{"formula": "K₂Ni₃Se₄(010) surface", "sg": "Fddd", "case": "7.8 Å thick film", "xc": "HSE", "calculated VBM–CBM gap [eV]": 0.0}
{"formula": "Al₁₁InP₂Sb₁₀", "sg": "Amm2", "xc": "r²SCAN", "ρ [g/cm^3]": 4.137, "avg. NN distance rNN [angstrom]": 2.579, "lattice parameter a [angstrom]": 12.93, "cell parameter along the b axis [angstrom]": 8.634, "unit cell dimension c [angstrom]": 12.16, "In–neighbour distance averaged over the 4 closest atoms [angstrom]": 2.722}
{"formula": "CaPdSeO₆", "sg": "P312", "xc": "HSE", "electron band mass [m_0]": 2.86}
{"formula": "Sc2Ag2C", "sg": "R-3m", "xc": "r²SCAN", "DOS within ~0.2 eV of EF [states/eV per atom]": 0.402}
{"formula": "1T-NbTe₂", "sg": "P3̄m1", "case": "nanosheet, 1-layer", "experiment": "bulk NbTe2 (C2/m): band gap = 0 eV (a metal, no gap)", "xc": "MVS", "calculated VBM–CBM gap [eV]": 0.0}
{"formula": "LaAlSi₂(112̄0) surface", "sg": "P3̄m1", "case": "6.2 Å thick film", "xc": "BEEF-vdW", "work function Φ [eV]": 4.0}
{"formula": "SnGeSi₈", "sg": "P1", "xc": "DFT-LDA", "calculated largest energy gap near the Fermi level [eV]": 0.220, "calculated energy separation between the highest filled and lowest empty states [eV]": 0.220}
{"formula": "Fe₆Co₅Ni", "sg": "P3̄m1", "xc": "GGA-PBEsol", "ΔHf [eV per atom]": 0.0}